Calculated properties

PBE+U gives orthorhombic Rb2Li3CrO4 [Ibam, #72] a formation energy of -1.92 eV per atom. DFT (PBE) predicts that orthorhombic CoAu2Ag [Pmm2, #25] ((001)-plane biaxial strain: +1%) has a longest distance from Ag to its first shell of neighbours of 2.915 Å and a strain normal to the (001) plane of -1.341 %. SevenNet-l3i5 (machine-learned potential) predicts that orthorhombic HfIrSi2 [Pmma, #51] (remark: doubtful: it relaxed to a cell whose proportions differ from the given one's by over 8%) has a volume of 16.5 Å³ per atom. DFT (PBE) gives cubic Al2Pb [Fm-3m, #225] a mean Fermi velocity of 9.045 10⁵ m/s. DFT-LDA predicts that hexagonal LiSrP [P-62m, #189] has a computed smallest direct gap of 1.150 eV. SCAN predicts that Ni [Fm-3m] (+0.8% uniaxial strain along [001]) has a density of states within about 0.2 eV of the Fermi level of 1.183 states/eV per atom, a mean Fermi velocity of 3.633 10⁵ m/s, a spin polarisation near the Fermi level of -76.23 %, a largest spin moment on one atom of 0.763 μB, an energy relative to the unstrained cell of 0.194 meV/atom and a uniaxial stress, positive in tension of 1.325 GPa. As measured, unstrained Ni (fcc, Fm-3m) has an ordered moment of 0.6 μB (for Ni, 0 K, neutron diffraction). r2SCAN meta-GGA predicts that monoclinic Zr2TiSnTe8 [P2/m, #10] (+3% strain applied along the [100] axis) has a density of states within about 0.4 eV of the Fermi level of 0.360 states/eV per atom. DFT (PBEsol) gives a sheet of PbPTe3 an electron affinity of 4.05 eV. revPBE+D3(BJ) gives rhombohedral Al2AsSb [R3m, #160] ((10-10)-plane biaxial strain: +2.4%) (remark: without LO-TO splitting) a highest zone-center phonon frequency of 358 cm⁻¹. GFN1-xTB (tight binding) predicts that hexagonal ZrMoS4 [P-6m2, #187] (-0.75% strain applied along the [11-20] axis) has an energy relative to the unstrained cell of 0.359 meV/atom and a uniaxial stress, positive in tension of -0.798 GPa. DFT-LDA predicts that galena (PbS) has a longitudinal speed of sound in a polycrystal of 3.773 km/s, a transverse speed of sound in a polycrystal of 2.153 km/s and an elastic Debye temperature of 245.2 K. When it is measured, the longitudinal speed of sound is 3.75 km/s (298 K), the transverse speed of sound is 1910 m/s (NaCl type) and the Debye temperature is 227 K (cubic, single crystal). MACE-MPA-0 (machine-learned potential) predicts that trigonal In3AsSb2 [P3m1, #156] has a formation energy of -0.14 eV per atom. MACE-MPA-0 (machine-learned potential) predicts that Cd2ZrTiO4S2 [I4mm] has a lowest optical phonon at the zone centre (negative if imaginary) of -145.6 cm⁻¹. DFT (PBE) gives KO3Br [R3m] (-3% biaxial strain in the (0001) plane) a strain normal to the (0001) plane of 3.429 %. DFT (PBEsol) gives tetragonal HgBeS2 [P4/mmm, #123] a volume of 17.2 Å³ per atom. DFT (PBEsol) predicts that orthorhombic Pb2TiRuO6 [Pmm2, #25] (in the Ba2TiRuO6 lattice) (remark: doubtful) has a spin polarisation near the Fermi level of 19.02 % and a largest spin moment on one atom of 0.450 μB. DFT (PBEsol) predicts that orthorhombic MnFeCoNi5 [Pmm2, #25] ((001)-plane biaxial strain: +2.4%) has a density of states within about 0.2 eV of the Fermi level of 0.821 states/eV per atom, a spin polarisation near the Fermi level of -16.96 %, a largest spin moment on one atom of 3.136 μB, an energy relative to the unstrained cell of 9.330 meV/atom and a mean in-plane stress, positive in tension of 5.375 GPa. DFT (PBEsol) gives monoclinic RbNaH2O2 [Pm, #6] a lattice constant a of 4.214 Å, a lattice constant b of 4.015 Å, a lattice constant c of 5.913 Å, a density of 2.513 g/cm³, a mean distance to the nearest neighbour of 1.485 Å and a β of the conventional cell of 109.8 °. r2SCAN meta-GGA predicts that tetragonal GaSb [I-4m2, #119] (under 1 GPa pressure) has a change in volume of -1.546 %. DFT (PBE) gives hexagonal NbWAlC [P-6m2, #187] (under 8 GPa pressure) a density of states within about 0.2 eV of the Fermi level of 0.358 states/eV per atom. r2SCAN meta-GGA predicts that rutile TiO2 [P42/mnm, #136] ((001)-plane biaxial strain: +1%) has a strain normal to the (001) plane of -0.609 %. PET-OMat-S (machine-learned potential) gives rhombohedral CrVPt2Cd2 [R3m, #160] (remark: not the ground state) a lowest optical phonon at the zone centre (negative if imaginary) of 42.96 cm⁻¹. DFT (PBEsol) gives rhombohedral Ge3Si3N8 [R-3m, #166] (+1.2% strain applied along the [1-100] axis) a mean transverse strain of -0.209 %. DFT (PBE) gives eulytite (Bi4Si3O12) a computed band gap of 3.89 eV. Experiment gives it an optical gap of 4.35 eV (single crystal, transmission cut-off wavelength). DFT (PBE) gives thortveitite-type Y2Si2O7 (remark: doubtful) a hole mass (harmonic mean over directions) of 2.587 m_e. r2SCAN meta-GGA predicts that orthorhombic FeZn3Cr8O16 [Pmm2, #25] has a net magnetic moment of 0.14 μB per atom. DFT (PBEsol) gives a two-dimensional structure of MoO3 an ionization potential of 8.53 eV. r2SCAN meta-GGA gives tetragonal Sc6InAlN8 [P-42m, #111] a mean electron effective mass of 0.39 electron masses. DFT (PBEsol) gives orthorhombic Ti2N2O [Cmc21, #36] a volume of 16.2 Å³ per atom. HSE06 hybrid DFT predicts that monoclinic ScLuAl2O6 [P21/c, #14] (under 3 GPa pressure) has a computed band gap of 4.88 eV. DFT (PBEsol) gives tetragonal K2MnF4 [I4/mmm, #139] a volume of 16.3 Å³ per atom. r2SCAN meta-GGA predicts that a two-dimensional structure of PtSe2 (+1% in-plane uniaxial strain perpendicular to the shortest lattice vector, other dimensions fixed) has a mean distance to the nearest neighbour of 2.514 Å, a height between the outermost atoms of 2.618 Å, a shortest distance from Se to its first shell of neighbours of 2.514 Å and a longest distance from Se to its first shell of neighbours of 2.520 Å.